DFT results

formula; symmetry; theory; mean atomic volume [Å3/atom]; measured
Ti4SiC2S; P-6m2; r²SCAN+D3(BJ)-ATM; 13; -
Ge3SiC; Cm; PBEsol; 17; -
HfZrS4; C2/c; rVV10; 23; -
Mo6Co; I4/mmm; r²SCAN; 15; -
Ni6Au2SnPb11; Pm; PET-OMat-S (machine-learned potential); 23; -
ZrTiMo2C4; C2/m; PET-OMat-S (machine-learned potential); 11; -
AuNiSb; F-43m; r²SCAN; 18; -
CdIrAlSn; Cmc21; PET-MAD-S 1.6 (machine-learned potential); 19; -
BaCa3Se4; Imma; HSE06; 29; -
AlGa3Te3S; Cm; PET-OMat-S+D3(BJ) (machine-learned potential); 28; -
InGa2P2Sb; Cm; PBEsol; 24; -
VSn3SSe7; Cm; rVV10; 25; -
Yb6O6Se2S; P-31m; PBEsol; 16; -
NaCl-type YTe; -; r²SCAN; 29; volume 28.30 Å³/atom (diffraction)
CoPdNi4; C2/m; SevenNet-l3i5 (machine-learned potential); 12; -
Mg3CdS4; P-43m; SCAN; 23; -
Au5Cu4; I4/mmm; SevenNet-0 (machine-learned potential); 15; -
Hf3C2N; P-3m1; PBEsol; 12; -
Cu2ZrTe3; C2/m; PET-OMAD-S (machine-learned potential); 24; -
In2AlPSb2; I-4m2; PET-OMat-S (machine-learned potential); 31; -
TiNiSi2; P4/nmm; PET-OMat-S (machine-learned potential); 13; -
TiSnSe4; P2/c; HSE06+D3; 25; -
Cr6IrRh; Pm-3; PBEsol; 12; -
HfP2O6ClF; P3m1; SevenNet-0+D3(BJ) (machine-learned potential); 16; -
Hg2Zn3Se4Te; R3m; Stillinger-Weber (force field); 26; -
MoWS2Se2; P2/m; PET-OMat-S+D3(BJ) (machine-learned potential); 19; -
Ga2AlN2P; C2; SevenNet-l3i5 (machine-learned potential); 14; -
SrAs2O6; P63/mcm; PBEsol; 12; -
AgC4N3; Ima2; PET-OMat-S+D3(BJ) (machine-learned potential); 15; -
Cs2KNaAu2As2; Pm; r²SCAN; 33; -
TaNb7N12; Pm; r²SCAN; 10; -
Cr3W; C2/m; SevenNet-l3i5 (machine-learned potential); 13; -